Computed values

Ti5Ga2Sb in I4/mcm | r²SCAN | calculated band gap: 0.00 eV
CsRbS in P4/nmm | r2SCAN+rVV10 | compression modulus: 18 GPa
Ba2YTaS6 in R-3m | r2SCAN+rVV10 | first-neighbor distance r(Ta–S): 2.41 Å | first-neighbor distance r(Y–S): 2.61 Å | first-neighbor distance r(Ba–S): 3.33 Å
NiAu2Zn in Fm-3m | r²SCAN | mean Bader basin volume V_Bader of Ni: 11.1 Å³ | mean Bader basin volume V_Bader of Au: 18.5 Å³ | mean Bader basin volume V_Bader of Zn: 10.5 Å³
NbAlB4 in Immm | r²SCAN | modulus of elasticity in shear: 178 GPa | elastic modulus (E): 428 GPa | Poisson's ratio ν: 0.20 | crystal density: 5.06 g/cm³ | bulk modulus B: 235 GPa | universal anisotropy index (5G_V/GR + KV/KR − 6): 0.35
BaLaFe2O6 in P4/mmm | r2SCAN+U | N(EF): 0.10 per eV per atom
SrF2 in Pnma | r²SCAN | compression modulus: 74 GPa [measured: bulk modulus 74 GPa (powder, diamond-anvil X-ray diffraction)]
CeFe2P2 in I4/mmm | r²SCAN | unscreened free-carrier plasma energy ħω_p: 1.89 eV | position of the lowest plasmon resonance: 17.62 eV | quasi-static Q_LSPR (−ε1/ε2) at 633 nm: 0.02 | percentage of solar radiation absorbed by an opaque slab: 46 % | visible light transmittance of a 10 nm film: 29 % | average interband dielectric loss factor ε″ over the 800–2500 nm band: 39
Y3Pt4In4 in Immm | r²SCAN | elastic stiffness constant C11: 127 GPa | elastic stiffness constant C12: 98.7 GPa | elastic stiffness constant C13: 101 GPa | elastic stiffness constant C22: 148 GPa | elastic stiffness constant C23: 92.7 GPa | elastic stiffness constant C33: 146 GPa
antiperovskite Pr3AlC in Pm-3m | r²SCAN | free-carrier plasma frequency: 1.97 eV | Fermi velocity vF (rms): 3.24 ×10⁵ m/s | resistivity–mean free path product (ρλ): 44.2 ×10⁻¹⁶ Ω m²
Li2AgUCl8 in P-1 | r2SCAN+U | energy above the convex hull: 45 meV atom⁻¹ | crystal density: 3.20 g/cm³
CsBaVS4 in Pnma | r2SCAN+rVV10 | 3p-projected electron count per S site in the occupied bands: 4.8 | normalized first moment of the occupied S 3p projected density of states about the VBM: -1.91 eV
Hg3AsSe4I in P63mc | r2SCAN+rVV10 | valence-band separation Ev1 − Ev2: 0.00 eV
Ti2NbBi in P4/mmm | r²SCAN | free-carrier plasma frequency: 3.67 eV | Fermi velocity vF (rms): 3.78 ×10⁵ m/s | resistivity–mean free path product (ρλ): 14.7 ×10⁻¹⁶ Ω m² | minimum plasma frequency: 3.57 eV | maximum plasma frequency: 3.86 eV | best-axis ρλ: 13.8 ×10⁻¹⁶ Ω m²
TaV3C2 in Imma | r²SCAN | mean Bader basin volume V_Bader of Ta: 15.2 Å³ | mean Bader basin volume V_Bader of V: 10.8 Å³ | mean Bader basin volume V_Bader of C: 11.5 Å³
PdSnF6 in R-3 | r²SCAN | CBM effective mass: 9.80 mₑ